Simulation summary

Task: estimate the r2SCAN meta-GGA result for BeFe4P (#164).
Answer: magnetic moment per atom 1.65 μB per atom

Q: What does r²SCAN+rVV10 give for CsHg2LiS3 (#160)?
A: The theoretical density is 5.87 g/cm3, the energy relative to competing phases is 83 meV atom⁻¹ and the cohesive energy of the solid is 2.63 eV atom⁻¹.

Q: What does r2SCAN meta-GGA give for GdH6IrNa (#216)?
A: The calculated bandgap energy is 0.00 eV.

Task: estimate the r2SCAN meta-GGA result for In7Pt2Sm (#139).
Answer: enthalpy of formation -0.61 eV atom⁻¹

Task: estimate the PBEsol+DMFT at 600 K with no U on the anions result for MnB2O4 (I-4) (double counting: following, kelvin: 600).
Answer: magnetic-ion character at the poorer band edge in DMFT, set to 0 if gapless or if a wide band determines the gap 0.0 %

Task: estimate the r2SCAN meta-GGA result for MnPtSi (Pnma).
Answer: magnetic moment per atom 1.17 μB per atom
When it is measured, the saturation moment per atom is 0.9667 μB (powder, in a saturating field, 1.8 K, SQUID magnetometry).

Task: estimate the HSE06 hybrid DFT result for S8O (octasulfur monoxide) (#29).
Answer: calculated smallest direct gap 3.16 eV

Task: estimate the r²SCAN+D4 result for CH3PCl3 (P1).
Answer: magnetic moment per atom 0.00 μB per atom